LiNbO2 (space group P63/mmc), As substituting for O, 1 in 16
functional: r2SCAN
calculated largest energy gap near the Fermi level: 1.305 eV
calculated electronic gap between occupied and empty levels: 0.000 eV

Mo₄S₂Se₅Te (space group Pm)
functional: HSE06+D3(BJ)
calculated largest energy gap near the Fermi level: 1.172 eV
calculated electronic gap between occupied and empty levels: 1.172 eV

NbCsP₂O₈ (space group C2/m), neutral Hᵢ defect, 36-atom cell
functional: HSE06
calculated largest energy gap near the Fermi level: 3.768 eV
calculated electronic gap between occupied and empty levels: 0.173 eV
total spin magnetic moment of the cell: 1 Bohr magnetons
highest spin magnetic moment among all atomic sites: 0.262 Bohr magnetons

Mn₃Nb₆O₁₁ (space group P3̄m1), neutral V_Mn defect (6-fold site), 40-atom cell
functional: HSE06
remark: not the ground state; doubtful: the moment doesn't fit the electron count, so bands are partly filled on this k-mesh
calculated largest energy gap near the Fermi level: 1.245 eV
calculated electronic gap between occupied and empty levels: 0.000 eV
total spin magnetic moment of the cell: 24.5 Bohr magnetons
highest spin magnetic moment among all atomic sites: 4.556 Bohr magnetons

Zn₂ScSbO₆ (space group R3), neutral Oᵢ defect, 40-atom cell
functional: vdW-DF-cx
calculated largest energy gap near the Fermi level: 2.374 eV
calculated electronic gap between occupied and empty levels: 2.374 eV

In₂Si₂O₇ (space group C2/m)
functional: TASK
calculated largest energy gap near the Fermi level: 4.891 eV
calculated electronic gap between occupied and empty levels: 4.891 eV

Ca2GeO4 (space group Fddd)
functional: r2SCAN
calculated largest energy gap near the Fermi level: 4.318 eV
calculated electronic gap between occupied and empty levels: 4.318 eV

wurtzite ZnTe (space group P6₃mc), P_Zn defect, 1 in 18
functional: HISS
calculated largest energy gap near the Fermi level: 1.321 eV
calculated electronic gap between occupied and empty levels: 1.321 eV
total spin magnetic moment of the cell: 1 Bohr magnetons
highest spin magnetic moment among all atomic sites: 0.489 Bohr magnetons
observed: ZnTe (P63mc): band gap 2.3 eV (nanostructure, micro-photoluminescence of single nanowires at room temperature)

BeSe8 (space group P1), close pair
functional: HSE12s
calculated largest energy gap near the Fermi level: 0.467 eV
calculated electronic gap between occupied and empty levels: 0.134 eV

NbAlO₄ (space group P2), Ta_Nb defect (site 2 of 2), 8.33% Ta
functional: HSE06
remark: doubtful: the cell isn't fully relaxed
calculated largest energy gap near the Fermi level: 4.782 eV
calculated electronic gap between occupied and empty levels: 4.782 eV

MgB₂GeO₆ (space group R3̄), Sb_Mg defect, 25% Sb
functional: HSE06
calculated largest energy gap near the Fermi level: 4.139 eV
calculated electronic gap between occupied and empty levels: 0.000 eV

CuC4N2H4Cl2, Cd substituting for Cu in a sheet, 1 in 4
functional: HSEsol
calculated largest energy gap near the Fermi level: 2.936 eV
calculated electronic gap between occupied and empty levels: 2.936 eV
total spin magnetic moment of the cell: 3 Bohr magnetons
highest spin magnetic moment among all atomic sites: 0.691 Bohr magnetons

stannite ZnCu₂GeS₄, Nb_Zn defect, 1 in 5
functional: r2SCAN+D3(BJ)-ATM
calculated largest energy gap near the Fermi level: 0.591 eV
calculated electronic gap between occupied and empty levels: 0.000 eV
observed: undoped ZnCu2GeS4 (stannite, I-42m): band gap 2.25 eV (300 K, direct)

SrAg2S2 (space group I41/amd), neutral Ag vacancy, 30-atom cell
functional: HSE06
calculated largest energy gap near the Fermi level: 2.500 eV
calculated electronic gap between occupied and empty levels: 0.000 eV

HfZn₂O₄ (space group C2/m)
functional: PBEsol
calculated largest energy gap near the Fermi level: 2.735 eV
calculated electronic gap between occupied and empty levels: 2.735 eV

Sc2GaAlN4 (space group I-4), neutral Al vacancy, 32-atom cell
functional: HSE06
calculated largest energy gap near the Fermi level: 2.532 eV
calculated electronic gap between occupied and empty levels: 0.000 eV

La4Cu4O4SSe3 (space group P4mm)
functional: DD-r2SCANH
calculated largest energy gap near the Fermi level: 2.871 eV
calculated electronic gap between occupied and empty levels: 2.871 eV

Al₄In₂N₃P₃ (space group P3m1)
functional: r2SCANh
calculated largest energy gap near the Fermi level: 0.245 eV
calculated electronic gap between occupied and empty levels: 0.245 eV

AlHg₂CuS₄ (space group I4̄)
functional: B3PW91
calculated largest energy gap near the Fermi level: 1.646 eV
calculated electronic gap between occupied and empty levels: 1.646 eV

MnS₂, 2D sheet
functional: HISS
calculated largest energy gap near the Fermi level: 0.688 eV
calculated electronic gap between occupied and empty levels: 0.688 eV
highest spin magnetic moment among all atomic sites: 3.545 Bohr magnetons

Bi2STeI2, Se substituting for I (site 2 of 2) in a sheet, 1 in 12
functional: vdW-DF-cx
calculated largest energy gap near the Fermi level: 1.495 eV
calculated electronic gap between occupied and empty levels: 0.000 eV

2H-ZnSe, C_Zn defect, 1 in 18
functional: PBEsol
calculated largest energy gap near the Fermi level: 0.865 eV
calculated electronic gap between occupied and empty levels: 0.865 eV
observed: undoped ZnSe (wurtzite, P63mc): band gap 2.8 eV (300 K, direct)

PbK₂SSe (space group P1̄), As_Se defect, 1 in 6
functional: HSE06
calculated largest energy gap near the Fermi level: 0.824 eV
calculated electronic gap between occupied and empty levels: 0.577 eV
total spin magnetic moment of the cell: 1 Bohr magnetons
highest spin magnetic moment among all atomic sites: 0.423 Bohr magnetons

Pd₂OCl₂ (space group I4₁/amd), neutral V_Pd defect, 30-atom cell
functional: PBE0
remark: doubtful
calculated largest energy gap near the Fermi level: 1.221 eV